At the HSE06 level, Fe₅Ga [Cmmm, no. 65] shows a density of states within about 0.2 eV of the Fermi level of 0.284 states/eV per atom, a spin polarisation near the Fermi level of -25.81 % and a largest spin moment on one atom of 3.077 μB.
According to PBEsol, SrCu2SiS3Se [P1] has a static dielectric constant of 12.6.
At the PBEsol level, BaF₆Fr₂Pb [R3, no. 146] (remark: doubtful) shows a hole mass (harmonic mean over directions) of 1.095 m_e.
According to PBEsol, BGa₃P₄ [R3m, no. 160] (+2% uniaxial strain along [0001]) (remark: doubtful) has a static dielectric constant of 12.3.
According to WC, L12 trinickel aluminide (+1.6% biaxial strain in the (001) plane, other dimensions held) has a magnetic moment of 0.12 μB/atom. As measured, unstrained Ni3Al (L12, Pm-3m) has a saturation moment per atom of 0.0575 μB.
At the rev-vdW-DF2 level, S₃Se₃Sn₂V [R3, no. 146] shows a lowest optical phonon at the zone centre (negative if imaginary) of 48.04 cm⁻¹.
According to r²SCAN+D3(BJ), BiSbAs2 [R3m] (-0.5% uniaxial strain along [1-100]) has a density of states within about 0.2 eV of the Fermi level of 0.154 states/eV per atom, an energy relative to the unstrained cell of 0.160 meV/atom and a uniaxial stress, positive in tension of -0.357 GPa.
At the PBEsol level, HfMgPd₂ [P4/mmm, no. 123] shows an elastic constant C13 of 86.39 GPa, an elastic constant C33 of 134.3 GPa, an elastic constant C44 of 50.12 GPa, a Drude plasma energy (mean over directions) of 5.832 eV, a Drude plasma energy (in the basal plane) of 5.697 eV and a Drude plasma energy (along c) of 6.094 eV.
According to GW (G₀W₀@PBEsol), O₉PbSi₄ [C2, no. 5] has a calculated band gap of 4.98 eV.
According to MS2, Pd2Al3Sn [Pn-3m] (remark: doubtful: it includes the strain energy of another functional's geometry) has a formation energy of -0.55 eV/atom.
According to PBEsol, As₂BRb₃ [C2/c, no. 15] (remark: without LO-TO splitting) has a highest zone-center phonon of 973 cm-1.
At the r²SCAN+D3(BJ) level, 3R-niobium disulphide [R3m, no. 160] (+1% biaxial strain in the (0001) plane) shows a strain normal to the (0001) plane of -0.306 %.
At the LDA level, IrSiGe [Pmn21] shows a lowest optical phonon at the zone centre (negative if imaginary) of 58.96 cm⁻¹.
At the WC level, AuBaCaP [F4̄3m, no. 216] (remark: without LO-TO splitting) shows a highest zone-center phonon of 157 cm-1.
At the r2SCAN level, Sr3Al2O6 [I4/mmm] shows an electron effective mass of 0.61 m_e.
At the MS1 level, MoP [Pnma] shows a density of states within about 0.2 eV of the Fermi level of 0.433 states/eV per atom and an energy relative to the WC type structure of 64.57 meV/atom.
According to WC, O₄WZr [Imm2, no. 44] (remark: doubtful: it includes the strain energy of another functional's geometry) has a formation energy of -2.44 eV/atom.
At the PBEsol+D3(BJ) level, AlAuF₆ [R3̄, no. 148] (on the lattice of CuAlF6) (remark: doubtful: a missing or small moment may come from starting with too little spin, or none) shows a density of states within about 0.2 eV of the Fermi level of 1.334 states/eV per atom.
At the MACE-MPA-0 (machine-learned potential) level, BaNi₂Pt₃ [P6/mmm, no. 191] shows a lowest optical phonon at the zone centre (negative if imaginary) of 77.88 cm⁻¹.
At the PBEsol level, BrClFr [C2/m, no. 12] shows a lattice constant a of 21.92 Å, a lattice constant b of 4.841 Å, a lattice constant c of 4.841 Å, a density of 4.483 g/cm³, a mean distance to the nearest neighbour of 2.894 Å and a mean distance from Fr to its 5 nearest neighbours of 3.496 Å.
At the PBEsol level, MgNiO₂ [I4₁/amd, no. 141] (remark: not the ground state) shows a density of states within about 0.2 eV of the Fermi level of 0.270 states/eV per atom, a spin polarisation near the Fermi level of -24.76 %, a shear modulus (Hill average) of 97.35 GPa, a Young's modulus (Hill average) of 247.2 GPa, an elastic constant C11 of 309.5 GPa and an elastic constant C12 of 111.1 GPa.
According to MS-PBEl, LaRu [P6₃/mmc, no. 194] has a volume of 25.4 Å³/atom.
According to MACE-MPA-0 (machine-learned potential), stannite Cu₂GeTe₄Zn (-4.5% uniaxial strain along [110]) (remark: without LO-TO splitting) has a highest zone-center phonon of 204 cm-1.
At the mBJ level, β-Si3N4 [P63/m] (-2% uniaxial strain along [0001]) shows a calculated smallest direct gap of 6.200 eV. Experimentally, unstrained Si3N4 (Fd-3m) has a band gap of 5.05 eV.
At the r²SCAN+rVV10 level, BCFe₂ [Amm2, no. 38] shows a magnetic moment of 1.29 μB/atom.
At the LDA level, Ag₂HgS₂Se₂Sn [Fmm2, no. 42] (-1.2% biaxial strain in the (001) plane) shows an energy relative to the unstrained cell of 1.083 meV/atom and a mean in-plane stress, positive in tension of -0.584 GPa.
According to LDA, CuLi₂RbSe₂ [I4mm, no. 107] (remark: doubtful: it includes the strain energy of another functional's geometry) has a formation energy of -0.92 eV/atom.
At the optB88-vdW level, AgRhS₄Sn [Imma, no. 74] shows a calculated smallest direct gap of 1.022 eV.
According to r2SCAN, AuSr₄Zn [P4/mmm, no. 123] has a density of 4.444 g/cm³, a mean distance to the nearest neighbour of 3.334 Å, a lattice constant a of 5.460 Å, a lattice constant c of 7.681 Å and a mean distance from the Zn site to its 8 nearest neighbours of 3.344 Å.
At the r²SCAN+rVV10 level, Nb4Mn [I4/m] shows a density of states within about 0.2 eV of the Fermi level of 0.865 states/eV per atom.
According to MS2, GaN₂SiTi₄ [P6̄m2, no. 187] has a density of states within about 0.2 eV of the Fermi level of 0.456 states/eV per atom.
According to optB88-vdW, HfTaAl2 [P4/mmm] has a density of states within about 0.2 eV of the Fermi level of 0.618 states/eV per atom.